Simulation summary

[DFT (PBEsol)] Sn2CSi (R3m, no. 160): density = 5.474 g cm⁻³, mean nearest-neighbor separation = 2.151 Å, lattice parameter a = 3.864 Å, cell parameter along the c axis = 19.53 Å, mean C-site bond distance (CN = 4) = 2.212 Å
[DFT (PBE)] iridium (Ir) (Fd-3m, no. 227): density = 20.43 g cm⁻³, mean nearest-neighbor separation = 2.696 Å, lattice parameter a = 7.211 Å, average distance from the Ir site to the atoms in its nearest-neighbour shell = 2.820 Å [experiment: Ir (fcc, Fm-3m): density 22.42 g/cm³ (293 K)]
[DFT (r2SCAN)] fcc cobalt metal, antiferromagnetic order between adjacent (111) planes: density = 8.780 g cm⁻³, mean nearest-neighbor separation = 2.435 Å [experiment: Co (fcc, Fm-3m): density 8.8 g/cm³ (298 K)]
[DFT (PBEsol)] K2NiF4-type dibarium stannate: density = 6.642 g cm⁻³, mean nearest-neighbor separation = 2.228 Å, lattice parameter a = 4.161 Å, cell parameter along the c axis = 13.21 Å, mean Sn-site bond distance (CN = 6) = 2.078 Å [experiment: a = 4.14, c = 13.295 Å (K2MgF4 type); Ba2SnO4 (I4/mmm): density 6.4 g/cm³ (nanostructure, experimental, nanocrystalline powder, hydrostatic in toluene)]
[DFT (PBEsol)] Pb3PtS4 (Cmmm, no. 65): density = 8.253 g cm⁻³, mean nearest-neighbor separation = 2.636 Å, lattice parameter a = 8.232 Å, b-axis lattice constant = 12.37 Å, cell parameter along the c axis = 3.735 Å, mean Pt-site bond distance (CN = 6) = 2.721 Å
[DFT (PBEsol)] Cd4SeSTe2 (P2/m): density = 7.075 g cm⁻³, mean nearest-neighbor separation = 2.829 Å, lattice parameter a = 7.022 Å, b-axis lattice constant = 4.041 Å, cell parameter along the c axis = 7.140 Å, conventional-cell β = 109.1 degrees
[PBE+D3(BJ)] Ta2O3Se (P3m1, no. 156): density = 9.457 g cm⁻³, mean nearest-neighbor separation = 2.178 Å, lattice parameter a = 3.067 Å, cell parameter along the c axis = 10.54 Å, mean O-site bond distance (CN = 3) = 2.105 Å
[rev-vdW-DF2] ZnPb2F6 (Immm, no. 71): density = 7.215 g cm⁻³, mean nearest-neighbor separation = 2.231 Å, lattice parameter a = 4.201 Å, b-axis lattice constant = 5.551 Å, cell parameter along the c axis = 11.72 Å, mean Pb-site bond distance (CN = 6) = 2.511 Å
[DFT (PBEsol)] YScAs2 (P4/mmm): density = 5.366 g cm⁻³, mean nearest-neighbor separation = 2.797 Å, lattice parameter a = 3.962 Å, cell parameter along the c axis = 5.594 Å, mean As-site bond distance (CN = 6) = 2.800 Å
[DFT (PBEsol)] IrNb3Si4 (Pm, no. 6): density = 8.208 g cm⁻³, mean nearest-neighbor separation = 2.485 Å, lattice parameter a = 4.894 Å, b-axis lattice constant = 3.818 Å, cell parameter along the c axis = 6.325 Å, conventional-cell β = 93.05 degrees
[DFT (PBEsol)] Pt2PdSi (Pmc21): density = 14.59 g cm⁻³, mean nearest-neighbor separation = 2.356 Å, lattice parameter a = 2.804 Å, b-axis lattice constant = 7.755 Å, cell parameter along the c axis = 5.493 Å, mean Pd-site bond distance (CN = 8) = 2.670 Å
[DFT (PBEsol)] ZnSnTe2 (Cm, no. 8): density = 6.638 g cm⁻³, mean nearest-neighbor separation = 2.800 Å, lattice parameter a = 7.648 Å, b-axis lattice constant = 4.103 Å, cell parameter along the c axis = 7.685 Å, conventional-cell β = 114.3 degrees
[DFT (r2SCAN)] Ba2ZrSnO6 (P4/mmm): density = 6.640 g cm⁻³, mean nearest-neighbor separation = 2.245 Å, lattice parameter a = 4.182 Å, cell parameter along the c axis = 8.302 Å, mean Ba-site bond distance (CN = 4) = 2.925 Å
[DFT (PBEsol)] AuMn (Pm-3m): density = 13.55 g cm⁻³, mean nearest-neighbor separation = 2.717 Å, lattice parameter a = 3.137 Å, mean Au-site bond distance (CN = 12) = 2.857 Å [experiment: a = 3.255 Å (β, CsCl type)]
[DFT (PBE)] Zn17Y2 (R-3m, no. 166): density = 6.988 g cm⁻³, mean nearest-neighbor separation = 2.629 Å, lattice parameter a = 8.984 Å, cell parameter along the c axis = 13.15 Å, mean Y-site bond distance (CN = 19) = 3.283 Å [experiment: a = 8.971, c = 13.139 Å (single crystal, single-crystal diffraction)]
[PBE+D3(BJ)] BiSbS2 (P3m1, no. 156): density = 6.371 g cm⁻³, mean nearest-neighbor separation = 2.787 Å, lattice parameter a = 4.046 Å, cell parameter along the c axis = 21.78 Å, average distance from the S site to the atoms in its nearest-neighbour shell = 2.939 Å
[rev-vdW-DF2] zinc fluosilicate (ZnSiF6) (P4/mmm, no. 123): density = 2.942 g cm⁻³, mean nearest-neighbor separation = 1.766 Å, lattice parameter a = 3.741 Å, cell parameter along the c axis = 8.367 Å, mean Zn-site bond distance (CN = 4) = 1.871 Å
[DFT (PBE)] Cs3SbAsCl9 (P3m1, no. 156): density = 3.155 g cm⁻³, mean nearest-neighbor separation = 2.805 Å, lattice parameter a = 7.714 Å, cell parameter along the c axis = 9.340 Å, average distance from the Cl site to the atoms in its nearest-neighbour shell = 2.621 Å
[rVV10] germanium(II) telluride (GeTe) (F-43m, no. 216): density = 4.284 g cm⁻³, mean nearest-neighbor separation = 2.932 Å, lattice parameter a = 6.771 Å, minimum pair distance r_min around Ge sites = 2.932 Å [experiment: GeTe (rhombohedral, R3m): density 6.18 g/cm³ (300 K)]
[DFT (LDA)] lanthanum yttriate (LaYO3) (P3m1, no. 156): density = 6.426 g cm⁻³, mean nearest-neighbor separation = 2.292 Å, lattice parameter a = 3.757 Å, cell parameter along the c axis = 5.830 Å, mean Y-site bond distance (CN = 4) = 2.207 Å
[DFT (PBE)] BiScO2S (I4mm, no. 107): density = 6.531 g cm⁻³, mean nearest-neighbor separation = 2.353 Å, lattice parameter a = 3.720 Å, cell parameter along the c axis = 11.68 Å, mean S-site bond distance (CN = 22) = 3.457 Å
[DFT (PBE)] Ti3MoN2 (C222): density = 5.895 g cm⁻³, mean nearest-neighbor separation = 2.046 Å, lattice parameter a = 5.974 Å, b-axis lattice constant = 8.678 Å, cell parameter along the c axis = 5.816 Å
[DFT (PBEsol)] MnCoSn2 (P6/mmm): density = 8.510 g cm⁻³, mean nearest-neighbor separation = 2.598 Å, lattice parameter a = 5.269 Å, cell parameter along the c axis = 8.553 Å, mean Mn-site bond distance (CN = 10) = 2.651 Å
[rev-vdW-DF2] SnPb3O4 (Imma, no. 74): density = 8.375 g cm⁻³, mean nearest-neighbor separation = 2.274 Å, lattice parameter a = 5.618 Å, b-axis lattice constant = 5.635 Å, cell parameter along the c axis = 20.15 Å
[DFT (LDA)] Sr2LaNbO6 (Amm2): density = 4.996 g cm⁻³, mean nearest-neighbor separation = 2.072 Å, lattice parameter a = 8.052 Å, b-axis lattice constant = 6.227 Å, cell parameter along the c axis = 6.670 Å, mean La-site bond distance (CN = 6) = 2.329 Å
[DFT (PBE)] MnTiHg2O6 (P4/mmm, no. 123): density = 8.647 g cm⁻³, mean nearest-neighbor separation = 2.064 Å, lattice parameter a = 3.879 Å, cell parameter along the c axis = 7.660 Å, mean Hg-site bond distance (CN = 12) = 2.731 Å
[DFT (PBEsol)] CdK4P2 (R-3m, no. 166): density = 2.234 g cm⁻³, mean nearest-neighbor separation = 2.893 Å, lattice parameter a = 5.630 Å, cell parameter along the c axis = 26.87 Å, mean Cd-site bond distance (CN = 2) = 2.390 Å [experiment: a = 5.681 Å (single crystal, single-crystal X-ray diffraction)]
[DFT (PBEsol)] CuInC2O6 (R-3): density = 4.801 g cm⁻³, mean nearest-neighbor separation = 1.473 Å, lattice parameter a = 4.783 Å, cell parameter along the c axis = 15.62 Å, mean In-site bond distance (CN = 6) = 2.180 Å
[DFT (r2SCAN)] Ga4TeSeS2 (Ama2, no. 40): density = 4.750 g cm⁻³, mean nearest-neighbor separation = 2.561 Å, lattice parameter a = 6.244 Å, b-axis lattice constant = 11.20 Å, cell parameter along the c axis = 10.99 Å
[DFT (PBE)] cubic barium zirconium oxide, (001) plane strained biaxially by -2.25%: density = 6.240 g cm⁻³, mean nearest-neighbor separation = 2.257 Å, min. Zr–1NN distance = 2.070 Å, maximum first-shell bond length around zirconium = 2.146 Å, out-of-plane strain normal to (001) = 1.323 % [experiment: unstrained BaZrO3 (cubic perovskite, Pm-3m): density 6.24 g/cm³]
[r2SCAN+rVV10] CdSnS2 (P4mm, no. 99), at a pressure of 2 GPa: density = 5.433 g cm⁻³, mean nearest-neighbor separation = 2.645 Å, mean Cd-site bond distance (CN = 4) = 2.593 Å
[DFT (PBEsol)] AgLiCl2 (R3m, no. 160): density = 3.395 g cm⁻³, mean nearest-neighbor separation = 2.398 Å, lattice parameter a = 3.989 Å, cell parameter along the c axis = 19.77 Å, mean Li-site bond distance (CN = 4) = 2.384 Å